Simulation summary

compound & space group & case & observed & functional & remark & result \\
\hline
MnS$_{2}$ & Pa$\bar{3}$ & - & MnS2 (hauerite, Pa-3): density 3.4816 g/cm³ (X-ray) & DFT (PBEsol) & - & density 4.897 g/cm³; mean distance to the nearest neighbour 2.261 Å; lattice constant a 5.446 Å; mean distance from the S site to its 4 nearest neighbours 2.265 Å \\
Nb4VS8 & P63/mmc & - & - & DFT (PBEsol) & - & volume 17.3 Å³ per atom \\
TiO$_{2}$ & P3$_{2}$21 & (0001) in-plane biaxial strain of -1.5% & unstrained TiO2 (anatase, I41/amd): hole mass 0.8 m_e & DFT (PBEsol) & doubtful & hole mass (harmonic mean over directions) 1.682 m_e \\
SnSSe & Cm & - & - & PBE+D3(BJ) & - & lattice constant a 24.54 Å; lattice constant b 3.756 Å; lattice constant c 6.496 Å; density 5.285 g/cm³; mean distance to the nearest neighbour 2.636 Å; β of the conventional cell 105.3 ° \\
Cr$_{6}$RuIrN$_{2}$ & P4/mmm & (001) in-plane biaxial strain of +3% & - & r2SCAN meta-GGA & - & density of states within about 0.2 eV of the Fermi level 1.292 states/eV per atom \\
InGaSe$_{2}$ & P$\bar{3}$m1 & (0001) in-plane biaxial strain of -2.4% & - & DFT-LDA & - & volume 24.7 Å³ per atom \\
CsCl-type LaZn & - & - & volume 26.37 Å³/atom (diffraction) & DFT (PBE) & - & volume 26.6 Å³ per atom \\
PbSiP2 & R3m & +0.8% biaxial strain in the (0001) plane & - & HSE06 hybrid DFT & - & computed smallest direct gap 1.558 eV \\
Nb$_{3}$VO$_{8}$ & Cmmm & under uniaxial strain of +2.4% in the [001] direction & - & DFT (PBEsol) & - & volume 11.3 Å³ per atom \\
hexagonal close-packed Zr & - & [0001]–[1$\bar{1}$00] shear strain: +1.12% & - & DFT (PBEsol) & - & lowest optical phonon at the zone centre (negative if imaginary) 63.35 cm⁻¹ \\
Ag$_{3}$CuCo$_{2}$Sn$_{2}$ & Amm2 & - & - & r2SCAN meta-GGA & doubtful: it includes the strain energy of another functional's geometry & energy of formation 0.26 eV per atom \\
Ge$_{3}$Sn & Cmmm & - & - & DFT (PBEsol) & - & density of states within about 0.2 eV of the Fermi level 0.438 states/eV per atom \\
InAlP2 & P-4m2 & - & - & DFT (PBE) & - & bulk modulus 71 GPa \\
NbWCN & Pmm2 & - & - & DFT (PBE) & - & density of states within about 0.2 eV of the Fermi level 0.122 states/eV per atom \\
Rh$_{3}$O$_{4}$ & Fd$\bar{3}$m & - & - & WC & - & net moment 0.00 μB per atom \\
Ti$_{2}$Hf$_{2}$VN$_{5}$ & I4mm & - & - & LAK & - & density of states within about 0.2 eV of the Fermi level 0.397 states/eV per atom; spin polarisation near the Fermi level 10.62 %; largest spin moment on one atom 1.788 μB \\